DFT results

Crystal  Space group  Case  experimental value  Functional  Remark  Energy of formation [eV per atom]
GaAlWO6  P-42_1m  -  -  GGA-PBEsol  doubtful: it includes the strain energy of another functional's geometry  -2.38
ordered WSe1.5S0.5  Cm  -  -  PBE+D3(BJ)  -  -0.65
VSnH  P-6m2  -  -  GGA-PBEsol  -  -0.07
W2MoS6  Cm  2D form, 1L nanosheet  -  r2SCAN+D3(BJ)  -  -0.93
SiO2  R32  -  SiO2 (phase not stated): formation enthalpy = -910.9 kJ/mol, or -3.147 eV/atom (298 K)  GGA-PBE  -  -2.78
Ag2CuSn  Pm  -  -  GGA-PBEsol  -  0.01
Cu4BrCl3  P-43m  -  -  DFT-LDA  -  -0.50
TaTi2Se6  C2/m  2D form, 1L nanosheet  -  PET-MAD-S 1.6 (machine-learned potential)  doubtful: it includes the strain energy of another functional's geometry  -1.16
beta-Zn2V2O7  C2/m  -  -  PW91  doubtful: it includes the strain energy of another functional's geometry  -2.13
Sn4Te3S3Se2  -  2D form  -  r2SCAN+D3(BJ)  -  -0.28
zinc thioaluminate  Fd-3m  -  -  GGA-PBE  -  -1.03
Ca2Ti2O5S  Amm2  -  -  PW91  -  -3.04
Nb2WCN2  Amm2  -  -  SevenNet-l3i5 (machine-learned potential)  -  -0.48
Mg4SnGeSi2N8  P1  -  -  PET-OMAD-S (machine-learned potential)  -  -0.93
Mn2VSbTe5  P3m1  -  -  PBE+D3(BJ)  -  -0.14
ordered PtTe1.75S0.25  P3m1  -  -  r2SCAN+D3(BJ)  -  -0.41
InGaAl2O6  Cm  -  -  GGA-PBE  -  -2.26
Sb6SSe4Te4  Cm  2D form, 1L nanosheet  -  DFT-LDA  doubtful: it includes the strain energy of another functional's geometry  -0.16
La2Sb  I4/mmm  -  formation enthalpy = -293.8 kJ/mol (300 K, direct-reaction isoperibol calorimetry)  GGA-PBE  -  -0.90
Sr3ZrTiRuO9  P3m1  -  -  GGA-PBE  doubtful: it includes the strain energy of another functional's geometry  -2.75
Mo4SSeTe6  Pm  -  -  DFT-LDA  -  -0.36
BeSnP2  I-42d  -  -  r2SCAN+D3(BJ)  -  -0.29
W2Mo  Fmmm  -  -  PET-OMat-S (machine-learned potential)  -  -0.01
ZrSn2  Fddd  -  -  PET-OMAD-S (machine-learned potential)  -  -0.53
Al2In4As5P  P1  -  -  GGA-PBE  -  -0.32
CoAgAl2  P4mm  -  -  GGA-PBEsol  -  -0.13
niobium diarsenide  C2/m  -  -  GGA-PBE  -  -0.53
ordered Zr0.25Ti0.75Se2  -  2D form  -  GGA-PBEsol  -  -1.15
CsErSe3S  Aem2  -  -  GGA-PBEsol  not the ground state  -1.17
InAlS3  R32  -  -  PET-MAD-S 1.6+D3(BJ) (machine-learned potential)  -  -1.05
MgCd2O3  P3m1  -  -  MACE-MPA-0 (machine-learned potential)  -  -1.64
PbMg2IBr5  Pm  -  -  TPSS  doubtful: it includes the strain energy of another functional's geometry  -1.31